Simulation summary

Crystal  Symmetry  System  Method  Remark  Result  experimental value
Cu3TeO3F3  R3  -  SevenNet-0 (machine-learned potential)  -  mean atomic volume 12.6 Å^3/atom  -
tetragonal intermetallic NbNi2Al  #123  in the NbPd2Al lattice  OFR2  -  near-Fermi-level density of states (DOS, window half-width ≈ 0.2 eV) 0.875 states/eV per atom; average Fermi velocity 3.621 10⁵ m/s  -
cubic Laves phase Ni2Pu  -  -  HSE06  doubtful  mean atomic volume 15.4 Å^3/atom  volume 15.29 Å³/atom (diffraction)
SrCoZnGa2  P4/mmm  -  revTPSS  -  formation energy per atom -0.28 eV per atom  -
tetragonal nickel lead silicide Ni5PbSi  #123  -  SevenNet-l3i5 (machine-learned potential)  -  C44 41.96 GPa; νH 0.377; longitudinal wave velocity of the polycrystalline aggregate 4.494 km s⁻¹; transverse elastic wave velocity in the polycrystal 1.995 km s⁻¹; Debye temperature derived from elastic moduli 283.5 K  -
hexagonal intermetallic TiZr8  #191  -  PBEsol  -  formation energy per atom 0.02 eV per atom  -
MgSc2GeN4  I-42m  -  HSE06  -  calculated minimum vertical band gap 4.369 eV  -
tetragonal CrCs2ClBr5  #107  AFM, alternating (101) planes  MGGAC  -  highest spin moment of any atom 2.831 Bohr magnetons  -
cubic Cu3AsS4  #215  biaxial ε∥ = -0.8%, (001) plane  BEEF-vdW  -  mean atomic volume 19.1 Å^3/atom  unstrained Cu3AsS4 (Pmn21): volume 18.46 Å³/atom (diffraction)
trigonal sodium lithium uranium oxide Na2Li4UO6  #164  -  PBEsol  -  lowest zone-centre optic mode frequency (negative when imaginary) -177.2 cm-1; average electronic part of the relative permittivity 3.119; directionally averaged long-wavelength refractive index 1.766; Δn (ne − no) -0.062  -
Sr2MnNbO6  Fm-3m  started as I4/mmm  r²SCAN  doubtful: the cell's symmetry or starting geometry may have kept it from a lower structure  mean atomic volume 12.5 Å^3/atom  -
rhombohedral SrGe2P2  #166  uniaxial strain ε = -0.75% along [0001]  r2SCAN+rVV10  -  near-Fermi-level density of states (DOS, window half-width ≈ 0.2 eV) 0.045 states/eV per atom; energy relative to the unstrained structure 0.347 meV atom⁻¹; uniaxial stress (+ tensile, − compressive) -0.571 GPa  -
hexagonal intermetallic Ti5Ta  #189  -  HSE12s  without LO-TO splitting  highest phonon wavenumber at q = 0 (without LO–TO splitting) 302 cm-1  -
monoclinic potassium gallium phosphide K3GaP2  #15  -  DD-RSH-CAM  -  calculated energy gap 2.67 eV  -
ZrSnS4  C2/m  -  HSE06+D3(BJ)  -  calculated energy gap 0.86 eV  -
orthorhombic magnesium manganese selenide Mg2MnSe3  #44  ↑↑↓ spin order  r²SCAN  -  calculated energy gap 2.63 eV  -